Calculated properties

crystal, symmetry, case, method, volume [Å3/atom], lab value
Cu₄SnSiS₆, Cm, -, PBEsol, 18.3, -
AlGa₃S₄Br₄, Cm, -, rVV10, 25.8, -
Si, Ia-3, -1.5% uniaxial strain along [110], PET-OMAD-S (machine-learned potential), 17.8, unstrained Si (Ia-3): volume = 18.26 Å³/atom (diffraction)
TaNbSi3C5, P3m1, +1% uniaxial strain along [1-100], r²SCAN, 12.0, -